Crystal & Space group & System & Method & Calculated minimum direct energy gap [eV] & experiment \\
\hline
PdPbF6 & R-3 & -2% biaxial strain in the (0001) plane & evGW0@r²SCAN & 5.349 & - \\
MgO5TiZr & Cmc21, No. 36 & at 4 GPa & PBEsol & 3.439 & - \\
KMgSb & P63/mmc & - & DD-r²SCANH & 1.988 & - \\
AgCuMgSnTe4 & I-4 & - & AK13 & 0.626 & - \\
GeS3Se3Sn2 & R3, No. 146 & - & HSE06+D3(BJ) & 1.638 & - \\
2H-AlAuO2 & P63/mmc, No. 194 & lattice fixed to that of InAlO2 & LAK & 1.935 & - \\
SrBa3S4 & Cmmm & - & PBEsol & 2.008 & - \\
HfO8Sn3 & Immm, No. 71 & - & HISS & 4.641 & - \\
GeSiO4 & P21/c & - & WC & 2.992 & - \\
Cs2AgCl7 & I4/mmm & - & DD-RSH-CAM & 2.461 & - \\
ordered FrNaTe0.75Se0.25 & I4mm, No. 107 & - & HSE06 & 2.488 & - \\
stishovite (silica) & - & -1% axial strain in the [100] direction & PBEsol+D3 & 5.586 & unstrained SiO2 (P42/mnm): optical gap 8.75 eV (single crystal, 290 K, optical absorption threshold) \\